DFT results

Crystal	Space group	Case	Theory	Remark	Result	experimental value
RhNiAl2	P4/mmm	-	optB86b-vdW	-	V/N 13 A^3/atom	-
Mg$_{2}$AuCu	P4/mmm	at the lattice parameters of Mg$_{2}$AuAg	r²SCAN	-	average nearest-neighbor distance 2.844 Å; ⟨d$_{NN}$⟩ (Cu site, 8-fold coordination) 2.844 Å	-
V$_{2}$ZnCu	P4mm	at the lattice parameters of V$_{2}$AuCu	WC	-	DOS within ~0.2 eV of E$_{F}$ 1.051 states/eV per atom; mean Fermi velocity ⟨v$_{F}$⟩ 3.130 10⁵ m/s	-
SnSTe	C2/m	-	r2SCAN+rVV10	without LO-TO splitting	highest Γ-point phonon frequency 286 cm^-1	-
Ba$_{2}$Bi$_{2}$O$_{2}$S$_{3}$	C2/m	biaxially strained by -0.75% in the (100) plane	PBEsol	-	lowest q = 0 optical phonon frequency ν$_{opt}$ (minus sign if imaginary) 50.21 cm^-1; average high-frequency dielectric constant 7.953; directionally averaged long-wavelength refractive index 2.820	-
ceria (CeO2)	Fm-3m	-4.5% biaxial strain in the (110) plane	LDA+U	without LO-TO splitting	highest Γ-point phonon frequency 540 cm^-1	unstrained CeO2 (fluorite, Fm-3m): highest zone-centre phonon = 465 cm⁻¹
InGaAlBAs$_{4}$	I$\bar{4}$	-	SOGGA	-	reciprocal of the direction-averaged inverse hole effective mass 0.133 mₑ	-
Ru$_{2}$CuPtO$_{8}$	Immm	under biaxial strain of -1.5% in the (100) plane, other dimensions fixed	LDA	-	DOS within ~0.4 eV of E$_{F}$ 0.625 states/eV per atom	-
In$_{3}$GaSe$_{3}$S	R3m	shear strain of +4.5% between the [1$\bar{1}$00] and [0001] directions	r2SCAN+D3(BJ)	-	average nearest-neighbor distance 2.567 Å; minimum distance from Ga to its nearest neighbors 2.509 Å; longest Ga bond length in the first coordination shell 2.612 Å	-
Zn4SeTe3	Pmm2	-	r2SCAN+D4	-	enthalpy of formation -0.6 eV atom⁻¹	-
Ca2Al2Se5	P-3m1	+1% biaxial strain in the (0001) plane	rVV10	without LO-TO splitting	highest Γ-point phonon frequency 440 cm^-1	-
YbPdCu$_{4}$	F$\bar{4}$3m	-	r²SCAN	-	lattice constant a 6.989 Å; theoretical density 10.38 g/cm^3; average nearest-neighbor distance 2.603 Å	a = 7.04 Å (polycrystal, X-ray powder diffraction)